First-principles data

| Compound | Space group | System | Theory | Volume [Å³ per atom] | experiment |
|---|---|---|---|---|---|
| TlAlF6 | P42/m | - | r2SCAN+rVV10 | 10.9 | - |
| NaPaF6 | P42/m | - | DFT (r2SCAN) | 14.1 | - |
| SbOF3 | Cmc21 | - | HSE06+D3 | 13.3 | - |
| Lu3O3SCl | R-3m | - | r2SCAN+rVV10 | 16.3 | - |
| Li2ThSn | Fm-3m | - | DFT (PBE) | 20.7 | - |
| Ba2AuGe | Amm2 | - | DFT (PBE) | 34.2 | - |
| HoSbTe | Cmcm | - | DFT (PBE) | 33.7 | - |
| Bi9Zn2Br9 | P321 | - | DFT (r2SCAN) | 40.5 | - |
| K3YF6 | P21/c | - | DFT (r2SCAN) | 18.5 | - |
| BaScCu8 | R-3m | NSP calculation | DFT (r2SCAN) | 17.4 | - |
| LaCuO3 | R-3c | - | DFT (r2SCAN) | 11.5 | volume = 11.54 Å³/atom (diffraction) |
| LiZrBi | P4/nmm | - | r2SCAN+rVV10 | 24.3 | - |
| RbSb4O6I | P6/mmm | - | r2SCAN+rVV10 | 22.5 | - |
| GaAlS3 | R-3m | - | HSE06+D3 | 19.1 | - |
| Ba3Dy4O9 | R32 | - | DFT (r2SCAN) | 17.0 | Ba3Dy4O9 (R3): volume = 17.13 Å³/atom (diffraction) |
| ThCu2P2 | P-3m1 | - | DFT (r2SCAN) | 18.1 | volume = 18.18 Å³/atom (diffraction) |
| VMn | P4/nmm | - | DFT (PBE) | 11.9 | VMn (Pm-3m): volume = 12.19 Å³/atom (diffraction) |
| BaAuBi | P4/nmm | - | r2SCAN+rVV10 | 32.6 | BaAuBi (P63/mmc): volume = 31.84 Å³/atom (diffraction) |
| IrInSn | P4/nmm | - | DFT (PBEsol) | 21.1 | - |
| Cu2CdI4 | C2/m | - | optB86b-vdW | 30.8 | - |
| YGaI | P-3m1 | - | vdW-DF3-opt2 | 28.3 | - |
| LuSbO4 | I-4m2 | - | r2SCAN+rVV10 | 14.2 | - |
| TbNi4Ga | F-43m | - | DFT (r2SCAN) | 13.4 | - |
| Ba2Sc2Cu13 | P3m1 | - | DFT (r2SCAN) | 19.8 | - |